Computed values

When RuV₂W (Fm3̄m, cubic) is calculated with DFT (r2SCAN), the volume is 14 Å³ per atom.
When fluorite-type PtSn₂ is calculated with optB86b-vdW, the volume is 23 Å³ per atom. In experiments on it, the volume is 22.25 Å³/atom (diffraction).
When rock-salt PbSe (Fm3̄m, cubic) (P = 6 GPa) is calculated with DFT (PBEsol), the volume is 26 Å³ per atom. Experimentally, PbSe (Fm-3m) at ambient pressure has a volume of 28.45 Å³/atom (120 K, diffraction).
When NiAs-type NiS (ε_[11̄00] = -2.4%, uniaxial) is calculated with DFT (LDA), the volume is 12 Å³ per atom. When unstrained NiS (P63/mmc) is measured, the volume is 13.71 Å³/atom (300 K, diffraction).
We ran MACE-MPA-0 (machine-learned potential) on zircon-type HfO₄Si and found that its volume is 11 Å³ per atom. In experiments on it, the volume is 10.73 Å³/atom (diffraction).
When full-Heusler AlAu₂Sc is calculated with DFT (PBEsol), the volume is 17 Å³ per atom.
When rhombohedral KNbO3 (R3m) (at 2 GPa) is calculated with WC, the volume is 13 Å³ per atom. As measured, KNbO3 (P4mm) at ambient pressure has a volume of 12.98 Å³/atom (diffraction).
We ran MACE-MPA-0 (machine-learned potential) on diamond-cubic Ge (Fd3̄m, cubic) (P = 1 GPa) and found that its volume is 23 Å³ per atom. As measured, Ge (Fd-3m) at ambient pressure has a volume of 22.63 Å³/atom (diffraction).
We ran DFT (PBEsol) on AgPS₄Zn (I4̄, tetragonal) and found that its volume is 21 Å³ per atom. When AgPS4Zn (Pna21) is measured, the volume is 20.59 Å³/atom (diffraction).
When rutile O₂Sn (P4₂/mnm, tetragonal) (+1.5% isotropic strain within the (001) plane) is calculated with DFT (LDA), the volume is 12 Å³ per atom. In the lab, unstrained O2Sn (P42/mnm) shows a volume of 11.92 Å³/atom (diffraction).
We ran PET-OMAD-S (machine-learned potential) on L12 Pd3Sn (Pm-3m) and found that its volume is 16 Å³ per atom. Measurements on Pd3Sn (Pm-3m) find a volume of 15.61 Å³/atom (diffraction).
When beta-GaN is calculated with r2SCAN+D3(BJ), the volume is 12 Å³ per atom. Measurements on GaN (P63mc) find a volume of 11.52 Å³/atom (diffraction).
We ran DFT (PBE) on villiaumite (FNa) (ε_[111] = -1%, uniaxial) and found that its volume is 13 Å³ per atom. As measured, unstrained FNa (Fm-3m) has a volume of 12.49 Å³/atom (341 K, diffraction).
When CNTaZr (P3m1, trigonal) is calculated with PET-OMat-S (machine-learned potential), the volume is 12 Å³ per atom.
We ran DFT (r2SCAN) on Sr2Bi (I4/mmm) and found that its volume is 40 Å³ per atom. Experiment gives Sr2Bi (I4/mmm) a volume of 36.98 Å³/atom (diffraction).
We ran MACE-MPA-0+D3(BJ) (machine-learned potential) on AlN₂Y (P3m1, trigonal) (+1.5% isotropic strain within the (0001) plane) and found that its volume is 14 Å³ per atom.
We ran DFT (PBEsol) on CuLi₂Sn (F4̄3m, cubic) and found that its volume is 15 Å³ per atom. Measurements on it find a volume of 15.49 Å³/atom (diffraction).
We ran DFT (r2SCAN) on NiRuSi₄ (P4/mmm, tetragonal) and found that its volume is 14 Å³ per atom.
We ran PBE+D3(BJ) on zinc-blende SeZn (F4̄3m, cubic) (P = 1 GPa) and found that its volume is 23 Å³ per atom. Experimentally, SeZn (F-43m) at ambient pressure has a volume of 22.76 Å³/atom (diffraction).
We ran optB88-vdW on AsLi₂PZn₂ (P4̄m2, tetragonal) (1/1 superlattice) and found that its volume is 17 Å³ per atom.
We ran PET-MAD-S 1.6 (machine-learned potential) on AuK₃O (Pm3̄m, cubic) and found that its volume is 28 Å³ per atom. In experiments on it, the volume is 28.78 Å³/atom (diffraction).
When NbO (Pm3̄m, cubic) is calculated with DFT (PBEsol), the volume is 12 Å³ per atom. Experiment gives it a volume of 12.44 Å³/atom (diffraction).
When NbMoRuC (P-6m2) is calculated with PET-MAD-S 1.6 (machine-learned potential), the volume is 13 Å³ per atom.
When fluorite-type H₂La (-0.5% isotropic strain within the (001) plane) is calculated with PET-MAD-S 1.6 (machine-learned potential), the volume is 15 Å³ per atom. When unstrained H2La (Fm-3m) is measured, the volume is 15.17 Å³/atom (diffraction).
We ran PET-OMAD-S (machine-learned potential) on GaLi₂Pt (F4̄3m, cubic) and found that its volume is 13 Å³ per atom. In the lab, GaLi2Pt (F-43m) shows a volume of 13.97 Å³/atom (diffraction).
We ran DFT (LDA) on half-Heusler PdSbSc (P = 6 GPa) and found that its volume is 19 Å³ per atom.
When dhcp Ag is calculated with DFT (PBEsol), the volume is 17 Å³ per atom. In experiments on Ag (P63/mmc), the volume is 18.04 Å³/atom (diffraction).
We ran AM05 on HSeY (P6̄m2, hexagonal) and found that its volume is 16 Å³ per atom.
We ran DFT (r2SCAN) on CSnTi₂ MAX phase and found that its volume is 15 Å³ per atom.
We ran PET-OMAD-S (machine-learned potential) on antifluorite Li₂Se and found that its volume is 18 Å³ per atom. Measurements on it find a volume of 18.05 Å³/atom (diffraction).
We ran PET-OMAD-S (machine-learned potential) on CsLaS2 (R-3m) and found that its volume is 31 Å³ per atom.
We ran DFT (PBE) on wurtzite CSi (-1% isotropic strain within the (101̄0) plane) and found that its volume is 10 Å³ per atom. Experimentally, unstrained CSi (P63mc) has a volume of 10.34 Å³/atom (diffraction).